HSE06 run on V6PtIn intermetallic in Pm-3 finished: electronic density of states near the Fermi level (within about 0.4 eV) = 0.728 states/eV per atom
PBEsol run on Ca2Ta3NbRu6 intermetallic in I4mm finished: formation energy per atom = -0.24 eV atom⁻¹
N12 run on pyrite-type plumbic oxide, substitutional Ga impurity at the Pb site (Ga(Pb)), substituted fraction x = 1/8 finished: substitutional energy = -0.41 eV
LDA run on MgNi2In4 in R-3m, (10-11) surface, 11.1 Å film (remark: doubtful: it includes the strain energy of another functional's geometry) finished: E_surf = 1.00 J/m^2
vdW-DF-cx run on Au4Sn2Bi3 intermetallic in C2/m, (110) slab, thickness t = 7.9 Å finished: electronic density of states near the Fermi level (within about 0.2 eV) = 0.369 states/eV per atom
HSE06 run on Ta2SiGe3 in Amm2 finished: electronic density of states near the Fermi level (within about 0.4 eV) = 0.236 states/eV per atom, highest Gamma-point phonon wavenumber of the calculated cell = 302.2 1/cm, excess enthalpy over a mechanical mixture of I4/mmm TaGe2 and I4/mmm TaSi2 = 13.93 meV per atom
LDA run on MgPd2Cu intermetallic in Fm-3m, (110) slab, thickness t = 6.4 Å finished: electronic density of states near the Fermi level (within about 0.2 eV) = 0.304 states/eV per atom
r2SCAN run on rubidium potassium titanium chloride (RbK2TiCl6) in R-3 finished: formation energy per atom = -2.13 eV atom⁻¹
HSE06 run on Zr4CuSe4S4 in F-43m (remark: doubtful: it includes the strain energy of another functional's geometry) finished: formation energy per atom = -1.52 eV atom⁻¹
PBEsol run on Pb7S5Se2 in C2/m finished: computed E_gap (HOMO-LUMO) = 0.171 eV
r2SCAN run on lanthanum bismuth nitride (La7Bi3N2) in I4/mmm finished: cell length a = 5.066 Å, lattice parameter c = 27.07 Å
r2SCAN+rVV10 run on lithium thallium iron fluoride (LiTl2FeF6) in Fm-3m, neutral He interstitial defect (He(i)), 30-site supercell finished: total spin magnetic moment of the cell = 15 μ_B, max. atomic spin moment ms = 4.161 μ_B
r2SCAN run on lanthanum nickel silver silicide (La2Ni4AgSi3) in P-4m2 finished: electronic density of states near the Fermi level (within about 0.4 eV) = 0.658 states/eV per atom
DD-RSH-CAM run on monoclinic diarsenic triselenide in P21/c, substitutional Sb impurity at the Se site (Sb(Se)) (site 2 of 3), substituted fraction x = 1/24 finished: computed largest Eg near the Fermi energy = 1.111 eV, computed E_gap (HOMO-LUMO) = 1.111 eV, total spin magnetic moment of the cell = 1 μ_B, max. atomic spin moment ms = 0.500 μ_B [measured: undoped As2Se3 (P21/c): band gap 2.1 eV (crystalline)]
rev-vdW-DF2 run on tantalum(IV) selenide in Cmce, two-dimensional crystal, 3-layer finished: E_vac − EF = 5.66 eV [measured: TaSe2 (P63/mmc): work function 5.5 eV (film, 4 layers, in-situ ultraviolet photoemission)]
HSE06 run on Y2Pd2In intermetallic, film with its surfaces parallel to the (100) planes, around 8 Å in thickness finished: E_vac − EF = 3.03 eV